RuNiSi2 (P4/mmm), at 1.5 GPa by DFT (PBEsol) => lattice constant a 2.902 Å, lattice constant c 5.501 Å, density 7.738 g/cm³, mean distance to the nearest neighbour 2.448 Å, shortest distance from Si to its first shell of neighbours 2.425 Å, longest distance from Si to its first shell of neighbours 2.916 Å
Sn<sub>2</sub>LaCsS<sub>6</sub> (P4/mmm, #123) by PET-OMat-S (machine-learned potential) => volume 25.9 Å³/atom
CsGe3P3 (Pmc21) by DFT (PBEsol) => hole mass (harmonic mean over directions) 1.043 m_e
VRuLa<sub>2</sub>O<sub>6</sub> (P4/mmm, #123), at 5 GPa by SevenNet-l3i5 (machine-learned potential) => volume 12.2 Å³/atom
Rh<sub>3</sub>La (R-3m, #166), at 6 GPa by PET-OMat-S (machine-learned potential) => volume 17.7 Å³/atom; vs expt.: Rh3La (R-3m) at ambient pressure: volume 18.06 Å³/atom (diffraction)
TiZrS<sub>2</sub>Se<sub>2</sub>, sheet, +2% uniaxial strain in its plane, at right angles to a shortest lattice vector, other dimensions held by DFT (PBEsol) => mean distance to the nearest neighbour 2.493 Å, height between the outermost atoms 3.131 Å, shortest distance from Se to its first shell of neighbours 2.558 Å, longest distance from Se to its first shell of neighbours 2.677 Å
Ca<sub>2</sub>OF<sub>2</sub> (Cmmm, #65), at 4.5 GPa by DFT (r2SCAN) => mean electron mass 0.67 m_e
aluminium trichloride (C2/m, #12), +2.4% biaxial strain in the (001) plane by r2SCAN+D3(BJ)-ATM => volume 23.3 Å³/atom; vs expt.: unstrained AlCl3 (C2/m): volume 22.09 Å³/atom (diffraction)
HFeS2 (Cmcm), at 6 GPa by DFT (LDA) (remark: doubtful) => density of states within about 0.2 eV of the Fermi level 0.713 states/eV per atom
YGe<sub>2</sub>NbO<sub>8</sub> (I-4, #82), +2% uniaxial strain along [100] by DFT (PBEsol) (remark: doubtful: the k-points may have missed a band edge, or a crossing of bands) => mean electron mass 2.12 m_e
NbRuO<sub>4</sub> (Cmmm, #65) by PW91 => net moment 0.05 μB/atom
gallium monoarsenide, -0.75% biaxial strain in the (110) plane by DFT (PBE) => density 5.117 g/cm³, mean distance to the nearest neighbour 2.475 Å, shortest distance from As to its first shell of neighbours 2.475 Å, longest distance from As to its first shell of neighbours 2.484 Å, strain normal to the (110) plane 0.394 %; vs expt.: unstrained GaAs (F-43m): density 5.32 g/cm³ (semi-insulating)
Zr<sub>5</sub>HfN<sub>6</sub> (P-6m2, #187), -1.2% biaxial strain in the (11-20) plane by PET-OMat-S (machine-learned potential) => volume 11.9 Å³/atom
orthorhombic tridymite (silicon(IV) oxide) (C222<sub>1</sub>, #20) by DFT (r2SCAN) => shear modulus (Hill average) 27.64 GPa, Young's modulus (Hill average) 57.15 GPa; vs expt.: SiO2 (amorphous): shear modulus 31.3 GPa (293 K); SiO2 (amorphous, fused quartz): Young's modulus 73.1 GPa
LiAgClBr (P3m1, #156), +1% biaxial strain in the (10-10) plane by DFT (PBE) => volume 26.6 Å³/atom
Ga<sub>3</sub>As<sub>2</sub>P (I-4m2, #119) by PBEsol+D3 => computed band gap 0.90 eV